DFT results

Al2SeSCl2 (space group #6) by PET-OMAD-S+D3(BJ) (machine-learned potential) -> mean atomic volume 23.2 A^3/atom
GaAl2PAs2 (space group #119), under uniaxial strain of -1% in the [001] direction by HSE06 -> calculated Eg^dir 2.181 eV
SrGaAlS4 (space group #125) by PBEsol (remark: without LO-TO splitting) -> maximum zone-center phonon frequency (no LO-TO splitting) 479 1/cm
CaMg2Sb2 (space group #164) by PET-OMAD-S (machine-learned potential) -> single-crystal elastic constant C44 28.77 GPa, νH 0.227, longitudinal acoustic velocity (polycrystalline average) 4.345 km s⁻¹, aggregate shear-wave velocity VS 2.582 km s⁻¹, θD from elastic constants 281.3 K [measured: longitudinal speed of sound = 4.33 km/s (polycrystal), transverse speed of sound = 2.716 km/s (polycrystal)]
Cd3HgS2Se2 (space group #160) by optB86b-vdW (remark: doubtful: it includes the strain energy of another functional's geometry) -> E_form -0.49 eV/atom
Li2SiSSe2 (space group #44) by PBEsol -> E_form -0.88 eV/atom
Y3C2 (space group #164) by PBEsol -> out-of-plane (c-axis) ρλ product 126.4 10⁻¹⁶ Ω m²
Sc2VMoGa2 (space group #115) by PBEsol -> mean atomic volume 17.2 A^3/atom
MgCd3S2Se2 (space group #160) by r2SCAN -> lattice parameter along the a axis 3.900 Å, unit-cell edge length c 38.26 Å, crystal density 5.769 g/cm³, average nearest-neighbor distance ⟨dNN⟩ 2.737 Å
ordered Hf0.5Zr0.5V5 (space group #12), (001)-plane biaxial strain: +0.8% by MACE-MPA-0 (machine-learned potential) -> mean atomic volume 15.1 A^3/atom
BaCd2Pb3S6 (space group #12) by PBEsol (remark: without LO-TO splitting) -> maximum zone-center phonon frequency (no LO-TO splitting) 267 1/cm
CsK2Ag2H5 (space group C2/m) by PBEsol -> mean atomic volume 18.1 A^3/atom
MgAg2Cu (space group #139), (110)-plane biaxial strain: +2.4% by EAM (force field) -> lowest zone-centre optic mode frequency (negative when imaginary) 96.52 1/cm
ordered GaTe0.5Se0.5 (space group #166), +3% [11-20]/[1-100] shear strain by HSE06 -> calculated energy band gap 0.00 eV [measured: GaTe0.5Se0.5 (alloy, monoclinic, C2/m): band gap = 1.8 eV (nanostructure, photoluminescence)]
H3OI (space group #160), fixed H3OBr cell by HSE06+D3 (remark: without LO-TO splitting) -> maximum zone-center phonon frequency (no LO-TO splitting) 3044 1/cm
Ga2AlBSb4 (space group P3m1) by HSE06 -> electronic density of states near the Fermi level (within about 0.2 eV) 0.023 states/eV per atom